First-principles data

[HSE] Hf₄GaAsN₂ [P6̄m2], (112̄0) surface plane, thickness t = 6.6 Å: calculated E_gap = 0.00 eV
[r²SCAN] Ti₅Ge₃ [P6₃/mcm], W dopant on a Ti site (W_Ti) (8-fold site), on 1 of 20 sublattice sites: unit cell dimension a = 7.543 Å, lattice constant c = 5.191 Å, mean distance between the dopant and its 8 nearest neighbours = 2.653 Å, change in cell volume per atom = -0.238 %
[r²SCAN+D3(BJ)] 1T-TiSe₂: unit cell dimension a = 3.533 Å, lattice constant c = 6.045 Å; vs observed: a = 3.539, c = 6.008 Å (1T high-temperature phase, single crystal, 300 K, synchrotron single-crystal XRD)
[GGA-PBEsol] BaSrPtSi [R3m], (112̄0) surface plane, thickness t = 4.3 Å: work function Φ = 2.69 eV
[r²SCAN] La₆Ir₂CoAu [R3], Li dopant on an Au site (Li_Au), on 1 of 4 sublattice sites: unit cell dimension a = 7.239 Å, lattice constant c = 20.09 Å, mean distance between the dopant and its 7 nearest neighbours = 3.182 Å, change in cell volume per atom = 0.423 %
[GGA-PBEsol] La₆AlSb₂ [P6̄2m]: cell volume per atom = 30.9 Å³/atom
[r²SCAN] LaPt₂SnP [Cmme]: unit cell dimension a = 6.377 Å, lattice parameter b = 6.381 Å, lattice constant c = 10.06 Å
[r²SCAN+rVV10] Pd₆SiSb₂ [P31m], As dopant on a Sb site (As_Sb), on 1 of 12 sublattice sites: near-Fermi-level density of states (DOS, window half-width ≈ 0.4 eV) = 0.329 states/eV per atom
[GGA-PBEsol] Ta₃Al₂C [P4₁32], Ge dopant on a Ta site (Ge_Ta), on 1 of 12 sublattice sites: calculated highest occupied to lowest unoccupied eigenvalue gap = 0.000 eV
[TPSS] LiScPdGe [F4̄3m], (110) surface plane, thickness t = 6.6 Å (remark: doubtful: it includes the strain energy of another functional's geometry): surface formation energy = 1.23 J/m2
[r²SCAN] Al₂GeO₅ [Pnnm]: calculated E_gap = 4.44 eV
[LDA] AlPTe2Se2 [P1] (remark: doubtful: it relaxed to a cell whose proportions differ from the given one's by over 8%): cell volume per atom = 27.3 Å³/atom
[LDA] Cs₂SCl₄Br₂ [I4/mmm], Se dopant on a Br site (Se_Br), on 1 of 8 sublattice sites: total magnetic moment per cell = 1 μ_B, largest local magnetic moment (spin contribution) = 0.775 μ_B
[optB86b-vdW] GeSi₅ [R32], (101̄1) surface plane, H-terminated 11.1 Å slab: calculated minimum direct energy gap = 1.525 eV
[sX-LDA] BeCN₂, slab cut parallel to the (100) plane, approximately 9 Å thick, indexed in the unit cell of the ordered structure: calculated minimum direct energy gap = 5.083 eV
[r²SCAN] Mg3Zn3S5Se [Cm], (010) surface, 17.7 Å film: surface formation energy = 0.61 J/m2